1. Ag3PdNi (P2/m), at 16 GPa: LDA net spin moment 0.0 μ_B/atom
2. trigonal SrMn2P2 (P-3m1, #164): PBEsol net spin moment 0.7 μ_B/atom
3. trigonal VMo2S5Se (P3m1, #156), on the lattice of WMo2S5Se: PBEsol net spin moment 0.1 μ_B/atom
4. Co2NiAl (P4/mmm), -3% uniaxial strain along [110]: r2SCAN+SOC net spin moment 0.8 μ_B/atom
5. tetragonal CuMnAs (P4/nmm, #129), -3% biaxial strain in the (001) plane, other dimensions held: HSE06 (remark: not the ground state; doubtful: it relaxed to a cell whose proportions differ from the given one's by over 8%) net spin moment 1.6 μ_B/atom
6. trigonal WVS3Se (P3m1, #156), +0.5% biaxial strain in the (0001) plane: LDA net spin moment 0.1 μ_B/atom
7. trigonal W3CrSi2C6 (P3m1, #156): PBEsol+SOC net spin moment 0.2 μ_B/atom
8. Sr2MnSnO6 (I4/m): HSE06 net spin moment 0.3 μ_B/atom
9. rhombohedral YCrF6 (R-3, #148), -1.5% biaxial strain in the (0001) plane: HSE06 net spin moment 0.4 μ_B/atom
10. FeSb2 (I4/mcm): LDA net spin moment 0.7 μ_B/atom
11. tetragonal EuNiZnAl2 (I4mm, #107): HSE06 net spin moment 1.4 μ_B/atom
12. AcCuTeO6 (P312), +2.4% shear strain between [11-20] and [0001]: r2SCAN+rVV10 net spin moment 0.2 μ_B/atom
13. Ta2CrMn2Fe (C2/m): BLYP net spin moment 0.5 μ_B/atom
14. defect chalcopyrite manganese gallium sulfide, +3% biaxial strain in the (001) plane, other dimensions held: MGGAC net spin moment 0.7 μ_B/atom
15. tetragonal HfCo2Au (P4/mmm, #123): LDA net spin moment 0.2 μ_B/atom
16. trigonal Fe5Pb (P-3m1, #164): SOGGA11 net spin moment 2.0 μ_B/atom
17. PrRhSi (P4/nmm): EV93 net spin moment 0.9 μ_B/atom
18. HfMnRu2 (P4/mmm), on the lattice of NbMnRu2: PBEsol net spin moment 0.8 μ_B/atom
19. orthorhombic CoPdAgIn (Pmmm, #47), on the lattice of PtPdAgIn: HSE06 net spin moment 0.5 μ_B/atom
20. trigonal Ir2Ni (P-3m1, #164), +2% uniaxial strain along [11-20]: HISS net spin moment 0.3 μ_B/atom
21. cubic Mn2CoAl (F-43m, #216): PBEsol (remark: doubtful) net spin moment 0.5 μ_B/atom [experimental value: saturation moment per atom 0.4825 μB (polycrystal, spontaneous magnetisation from isotherms at 2 K up to 10 T)]
22. rhombohedral chromic chloride (R-3c, #167): LDA net spin moment 0.0 μ_B/atom [experimental value: CrCl3 (rhombohedral low-temperature phase, R-3): saturation moment per atom 0.75 μB (in a saturating field, 2 K, magnetization)]
23. CrAu5 (C2/m): LDA (remark: not the ground state) net spin moment 0.7 μ_B/atom
24. orthorhombic TaVIr2O8 (Immm, #71), -1% biaxial strain in the (001) plane: optB88-vdW net spin moment 0.1 μ_B/atom